{"formula": "PbPt2YP", "sg": "P4/nmm", "xc": "PBEsol", "volume [Å³ per atom]": 19.9}
{"formula": "CrO2 (chromium dioxide)", "sg": "Pnma", "case": "ferromagnetic", "xc": "PBE", "volume [Å³ per atom]": 10.5, "observed": "CrO2 (P42/mnm): volume = 9.50 Å³/atom (diffraction)"}
{"formula": "SnSi2GeO8", "sg": "C2", "case": "+3.6% uniaxial strain along [010]", "xc": "PBEsol", "energy relative to the unstrained cell [meV/atom]": 1.773, "uniaxial stress, positive in tension [GPa]": 1.073}
{"formula": "AlGaN2", "sg": "P3m1", "case": "same cell size and shape as InAlN2", "xc": "SevenNet-0 (machine-learned potential)", "shear modulus (Hill average) [GPa]": 84.44, "Young's modulus (Hill average) [GPa]": 192.2, "elastic constant C11 [GPa]": 219.9, "elastic constant C12 [GPa]": 41.36, "elastic constant C13 [GPa]": 23.99, "elastic constant C33 [GPa]": 184.0}
{"formula": "CuCa2O2Br2", "case": "isolated sheet, +2.4% in-plane biaxial strain", "xc": "PBE", "work function [eV]": 5.77}
{"formula": "RbSnBr2I", "sg": "P4/mmm", "xc": "PBE+D3(BJ)", "bulk modulus [GPa]": 20}
{"formula": "Zn3LaSi2", "sg": "P6/mmm", "xc": "PET-MAD-S 1.6 (machine-learned potential)", "shear modulus (Hill average) [GPa]": 27.84, "Young's modulus (Hill average) [GPa]": 75.38, "elastic constant C11 [GPa]": 125.7, "elastic constant C12 [GPa]": 64.94, "elastic constant C13 [GPa]": 61.64, "elastic constant C33 [GPa]": 147.8}
{"formula": "Te2SnO6", "sg": "P21/c", "xc": "MACE-MPA-0 (machine-learned potential)", "lowest optical phonon at the zone centre (negative if imaginary) [cm⁻¹]": 48.00}
{"formula": "Zr2VRu3Si3", "sg": "Amm2", "xc": "PBE", "density of states within about 0.2 eV of the Fermi level [states/eV per atom]": 0.642, "spin polarisation near the Fermi level [%]": 17.74, "largest spin moment on one atom [μB]": 0.872}
{"formula": "PbZr3Ba4O12", "sg": "Im-3m", "xc": "PBE", "volume [Å³ per atom]": 15.6}
{"formula": "ZnHgPb6Se8", "sg": "P2/m", "case": "+2.4% equibiaxial strain in (001)", "xc": "PBE", "mean electron mass [electron masses]": 0.21}
{"formula": "NbWS2Se2", "sg": "P3m1", "xc": "r2SCAN+D3(BJ)", "density [g/cm³]": 6.939, "mean distance to the nearest neighbour [Å]": 2.489, "lattice constant a [Å]": 3.306, "lattice constant c [Å]": 25.22, "mean distance from the Nb site to its 6 nearest neighbours [Å]": 2.540}
{"formula": "VMnSb2", "sg": "P-3m1", "xc": "LDA", "computed band gap [eV]": 0.00}
{"formula": "VTaS5", "sg": "P2/m", "xc": "PBEsol", "energy of formation [eV per atom]": -0.64}
{"formula": "NiIrTmAs2", "sg": "P4/nmm", "xc": "PBE", "volume [Å³ per atom]": 17.2}
{"formula": "Fe2Al", "sg": "Cmmm", "xc": "PBE", "density of states within about 0.4 eV of the Fermi level [states/eV per atom]": 0.750, "largest spin moment on one atom [μB]": 1.992}